crystal  space group  system  method  remark  result  lab value
Nb7Cr  Cmmm  -  PBEsol  -  lowest optical phonon at the zone centre (negative if imaginary) 107.7 cm⁻¹  -
LuAl  Pm3̄m, No. 221  under uniaxial strain of -1.6% in the [001] direction  PBEsol  -  density of states within about 0.2 eV of the Fermi level 0.400 states/eV per atom; mean Fermi velocity 6.352 10⁵ m/s; energy relative to the unstrained cell 0.560 meV/atom; uniaxial stress, positive in tension -0.606 GPa  -
B₄N₂PAs  R3m, No. 160  under uniaxial strain of +0.8% in the [112̄0] direction  r2SCAN  -  volume 9.3 Å³ per atom  -
MgZnTe₂  R3m, No. 160  (0001) in-plane biaxial strain of +1.5%, no out-of-plane cell relaxation  DD-r2SCANH  -  theoretical smallest direct gap 2.425 eV  -
magnesium gallium selenide  R3̄m, No. 166  cell parameters taken from MgAl₂Se₄  PET-OMat-S+D3(BJ) (machine-learned potential)  -  lowest optical phonon at the zone centre (negative if imaginary) 29.43 cm⁻¹  -
chromium mononitride  P6̄2m, No. 189  -  r2SCAN  -  lowest optical phonon at the zone centre (negative if imaginary) 119.8 cm⁻¹  -
CaF2-type cobalt disilicide  -  (110) biaxial strain, ε = +2%  r2SCAN  -  electron-phonon coupling constant λ 0.430; electrons' mean free path at 300 K 9.813 nm  -
MgCdZnS₃  P1, No. 1  -  evGW@r2SCAN  -  theoretical band gap 3.98 eV  -
CsRbAuSb  P2₁/m, No. 11  -  PBEsol  -  theoretical smallest direct gap 0.987 eV  -
Ag₂CdSiSSe₃  Cm, No. 8  -  HSE06  -  theoretical band gap 1.47 eV  -
K₂TlAsBr₆  R3, No. 146  -  SevenNet-l3i5 (machine-learned potential)  -  energy of formation -1.15 eV per atom  -
hawleyite (cadmium sulphide)  -  under uniaxial strain of +0.75% in the [111] direction  Stillinger-Weber (force field)  -  volume 24.9 Å³ per atom  unstrained CdS (F-43m): volume = 24.81 Å³/atom (diffraction)
Zr₂W₂C₃  Imm2, No. 44  cell parameters taken from Ti₂W₂C₃  vdW-DF2  -  density of states within about 0.2 eV of the Fermi level 0.379 states/eV per atom  -
Mo₂W₅  R3̄m, No. 166  cell parameters taken from Ti₂W₅  r2SCAN  -  density of states within about 0.2 eV of the Fermi level 0.445 states/eV per atom  -
RhCu₂Al₄  R3̄m, No. 166  -  PBEsol  -  bulk modulus 129 GPa  -
CdZnSSe  P4̄m2, No. 115  -  PBEsol  -  energy of formation -0.66 eV per atom  -
V₂Pd  P4/nmm, No. 129  -  r2SCAN  -  lattice constant a 2.971 Å; lattice constant c 9.381 Å; density 8.352 g/cm³; mean distance to the nearest neighbour 2.569 Å; shortest distance from Pd to another atom 2.581 Å  -
Al4S2TeSe3  P1  -  r2SCAN  -  mean distance from Te to its 3 nearest neighbours 2.619 Å  -
platinum  I4/mmm, No. 139  -  PBEsol  -  volume 15.2 Å³ per atom  Pt (Fm-3m): volume = 15.08 Å³/atom (diffraction)
LiCd₂InSe₂S₂  Fmm2, No. 42  -  PBEsol  without LO-TO splitting  top optical phonon 352 cm⁻¹  -
Sr₂BN₂Cl  R3̄m, No. 166  -  r2SCAN  -  energy of formation -1.74 eV per atom  -
AlBP₂  Pmn2₁, No. 31  under uniaxial strain of +0.75% in the [100] direction  PBEsol  -  volume 15.6 Å³ per atom  -
Mg3Zn5Ge4  P-43m  -  HSE06  -  density of states within about 0.4 eV of the Fermi level 0.103 states/eV per atom; highest zone-centre vibration of the computed cell 272.3 cm⁻¹  -
HfZnNiAl  F4̄3m, No. 216  -  r2SCAN  doubtful: two programs disagree under PBEsol  electron-phonon coupling constant λ 0.530  -